PBE0 run on In (I4/mmm) finished: V/N = 26.5 Å^3/atom; vs experiment: volume = 25.49 Å³/atom (diffraction)
HSE06+D3 run on Ti3SiC2 MAX phase finished: Debye characteristic temperature = 891 K; vs experiment: Debye temperature = 608 K (312 MAX phase, diffraction)
revPBE+D3 run on BaFeSi4O10 (P4/ncc) (remark: D3 may have made this false) finished: heat of formation = -2.56 eV/atom
PBE0 run on TaCl5 (C2/m) finished: theoretical Eg (direct) = 4.92 eV
LDA run on cubic La2O3 (Ia-3) finished: cell parameter a = 11.195 Å; vs experiment: a = 11.42 Å
B3LYP run on LaAuSb2 (P4/nmm) finished: V/N = 27.8 Å^3/atom; vs experiment: volume = 25.66 Å³/atom (diffraction)
QSGW run on CdSb (Pbca), at the r2SCAN+rVV10 geometry finished: theoretical electronic band gap = 0.56 eV; vs experiment: band gap = 0.45 eV (298 K)
rev-vdW-DF2 run on hexagonal MnPtGa finished: V/N = 14.8 Å^3/atom; vs experiment: volume = 15.08 Å³/atom (diffraction)
revPBE run on Cr2O3 (R-3c) finished: isotropic shear modulus = 98.9 GPa, polycrystalline Young's modulus E = 254 GPa, isotropic Poisson's ratio = 0.284, stiffness matrix element C11 = 300 GPa, stiffness matrix element C12 = 120 GPa, stiffness matrix element C13 = 154 GPa; vs experiment: shear modulus = 123.2 GPa (eskolaite, single crystal, 298 K, isotropic average), Young's modulus = 276 GPa (probably elevated), Poisson's ratio = 0.276 (α-Al2O3 type (trigonal), single crystal, 293 K, Hill average, ultrasonic pulse), C11 = 374 GPa (single crystal), C12 = 148 GPa (single crystal), C13 = 175 GPa (single crystal)
HSEsol run on HgIn2Se4 (I-4) finished: cell parameter a = 5.856 Å, c = 11.509 Å; vs experiment: a = 5.752 Å (tetragonal)
BLYP run on Ba3Dy2P4S16 (Pbcn) finished: V/N = 27.9 Å^3/atom; vs experiment: volume = 24.72 Å³/atom (293 K, diffraction)
LAK run on rhombohedral Sb (R-3m) (remark: it relaxed far from the starting structure) finished: stiffness matrix element C33 = 8.8 GPa, stiffness matrix element C44 = 9.1 GPa, stiffness matrix element C66 = 19.9 GPa; vs experiment: C33 = 44.8 GPa (trigonal, single crystal, 298 K), C44 = 39.5 GPa (295 K, quoted from Pace et al.), C66 = 34.2 GPa (single crystal, 298 K)
PBE0 run on GdFeO3 (Pnma) finished: high-frequency dielectric constant = 5.07
r2SCAN run on A15 Nb3Al (Pm-3n) finished: cell parameter a = 5.182 Å; vs experiment: a = 5.187 Å (Cr3Si type, as cast)
r²SCAN+rVV10 run on chalcopyrite AgFeSe2 (I-42d) finished: m_spin(Fe) = 3.43 μ_B
PBE run on kesterite-type Cu2ZnGeS4 finished: heat of formation = -0.46 eV/atom